DFT results

With PET-MAD-S 1.6 (machine-learned potential), we obtain for the (11-20) surface of Cd3HgZnS5 (R3m) (8.1 Å film) a surface energy of 0.37 J/m2.
With r2SCAN meta-GGA, we obtain for a (10-10) film of PdAuSb2 (about 15 Å thick, with Sn for the outermost Sb) a work function of 4.31 eV.
Calculations on a neutral Li interstitial in AgNCO (R3m) (32-atom cell, from the pure elements) with r2SCAN meta-GGA (remark: doubtful: the cell's symmetry or starting geometry may have kept it from a lower structure) yield a defect formation energy of -0.85 eV.
Calculations on the (110) surface of TiAuZn2 (F-43m) (4.4 Å film) with HSE06 hybrid DFT yield a work function of 4.26 eV.
Calculations on the Mg2Pd3Sb (11-20) surface (P-3m1) (4.5 Å thin film) with r2SCAN meta-GGA yield a surface energy of 0.91 J/m2.
Calculations on Mg substituting for Co in Heusler Co2MnGa (Fm-3m) (1 in 16) with r2SCAN meta-GGA yield a lattice constant a of 5.735 Å, a mean distance from the doped site to its 8 nearest neighbours of 2.591 Å and a change in volume per atom of 3.068 %.
Calculations on ordered Cd0.2Zn0.8Te (I-4) with HISS+SOC yield a calculated band gap of 2.03 eV.
Calculations on the neutral point defect Va_Ba (next to 1 Ag and 2 Rh) in Ba8Rh3Ag (R-3m) (supercell of 24 atoms) with BEEF-vdW yield a density of states within about 0.4 eV of the Fermi level of 0.704 states/eV per atom.
With r2SCAN meta-GGA, we obtain for the point defect Zn_Ni (4-fold site) in Ni5B3 (Fmmm) (substitution level 1/20) a lattice constant a of 7.371 Å, a lattice constant b of 7.381 Å, a lattice constant c of 10.03 Å, a mean distance from the doped site to its 4 nearest neighbours of 2.171 Å and a change in volume per atom of 1.107 %.
Calculations on a neutral Al-on-In antisite (site 2 of 2) in In3AlSb4 (Amm2) (32-atom cell, from the pure elements) with r2SCAN meta-GGA yield a defect formation energy of -0.01 eV.
With r2SCAN meta-GGA, we obtain for the Au2SnBi (100) surface (Pmmn) (4.4 Å thin film) a density of states within about 0.2 eV of the Fermi level of 0.406 states/eV per atom.
With HSE06 hybrid DFT, we obtain for the PdTe5 (100) surface (P2/m) (15.3 Å thin film) a calculated band gap of 0.00 eV.
With r2SCAN meta-GGA, we obtain for Zr6C3N2 (C2/m) a shortest distance between two atoms of 2.224 Å.
Calculations on ordered Zr1.5Ti0.5NbSb (I4mm) with PET-OMat-S (machine-learned potential) yield a transverse speed of sound in a polycrystal of 2.464 km/s and an elastic Debye temperature of 300.1 K.
Calculations on Ca4Pd2Au (R-3m) with PET-MAD-S 1.6 (machine-learned potential) yield a shear modulus (Hill average) of 16.48 GPa, a Young's modulus (Hill average) of 43.86 GPa, an elastic constant C11 of 62.99 GPa, an elastic constant C12 of 36.53 GPa, an elastic constant C13 of 32.27 GPa and an elastic constant C33 of 61.35 GPa.
Calculations on the SrNi4Sn2 (101) surface (I4/mcm) (8.2 Å thin film) with GGA-PBEsol yield a density of states within about 0.2 eV of the Fermi level of 0.763 states/eV per atom.
Calculations on BaBiO3 (P-1) with WC yield a density of states within about 0.4 eV of the Fermi level of 0.074 states/eV per atom.
With HISS, we obtain for the (110) surface of YSc4Pd5 (P4/mmm) (7.0 Å film) a density of states within about 0.2 eV of the Fermi level of 0.529 states/eV per atom.
With r2SCAN meta-GGA, we obtain for CrB-type ScSi (Cmcm) a lattice constant a of 3.995 Å, a lattice constant b of 9.893 Å, a lattice constant c of 3.660 Å, a density of 3.354 g/cm³, a mean distance to the nearest neighbour of 2.599 Å and a shortest distance between two atoms of 2.428 Å. Experiment gives it a = 3.988, b = 9.882, c = 3.659 Å (powder, experimental cell quoted from ICSD 42946, on the paper's own axes) and a density of 3.363 g/cm³ (X-ray).
With HSE06 hybrid DFT, we obtain for the point defect As_O (site 2 of 2) in BaSn2O3 (C2/c) (substitution level 1/18) a calculated widest gap near the Fermi level of 0.743 eV, a calculated gap between filled and empty levels of 0.380 eV, a net spin moment of the cell of 1 μB and a largest spin moment on one atom of 0.238 μB.
Calculations on cubic Pt3Al with GGA-PBEsol yield a density of states within about 0.2 eV of the Fermi level of 0.656 states/eV per atom and a mean Fermi velocity of 3.867 10⁵ m/s.
Calculations on the point defect Mo_Hf (13-fold site) in Hf3Te2 (I4/mmm) (substitution level 1/15) with r2SCAN+rVV10 yield a density of states within about 0.4 eV of the Fermi level of 0.471 states/eV per atom.
With N12, we obtain for the point defect Ni_Rh in BaRh2P2 (I4/mmm) (substitution level 1/10) a substitution energy of 0.59 eV.
Calculations on a sheet of GdTe3 (Cmcm) (1 layer) with HSE06+D3(BJ) yield a calculated band gap of 0.00 eV.
With TASK, we obtain for a (11-20) film of Mg2YAs2 (about 11 Å thick (on the ordered crystal's own axes), with Cd for the outermost Mg) a density of states within about 0.2 eV of the Fermi level of 0.265 states/eV per atom.
Calculations on HfZr3Au2 (P4mm) with SevenNet-l3i5 (machine-learned potential) yield a lowest optical phonon at the zone centre (negative if imaginary) of 50.63 cm⁻¹.
With v2-sregTM, we obtain for the point defect Si_Sb in Ba2NiSbO6 (Fm-3m) (substitution level 1/4) a density of states within about 0.4 eV of the Fermi level of 0.365 states/eV per atom.
With r2SCAN meta-GGA, we obtain for the InHBr (001) surface (C2/m) (13.4 Å thin film) a surface energy of 0.08 J/m2.
With SevenNet-l3i5 (machine-learned potential), we obtain for the neutral point defect Sn_Si (site 4 of 5) in Sn7Si5 (Pm) (24-atom cell, Si-rich growth conditions) a defect formation energy of -0.34 eV.
With r2SCAN meta-GGA, we obtain for the point defect Bi_Te (next to 2 Hf and 1 Zr) in a sheet of ordered Hf0.5Zr0.5STe (doped with 25% bismuth) a calculated gap between filled and empty levels of 0.000 eV.
With r2SCAN-L, we obtain for the point defect Zr_Sc (12-fold site) in Sc5Pd2Au (I4/mcm) (substitution level 1/20) (remark: doubtful: it includes the strain energy of another functional's geometry) a substitution energy of 0.47 eV.
Calculations on the neutral point defect Zn_Br in a sheet of ZnBr2 (supercell of 36 atoms) with r2SCAN+D3(BJ)-ATM (remark: doubtful) yield an electron affinity of 4.39 eV.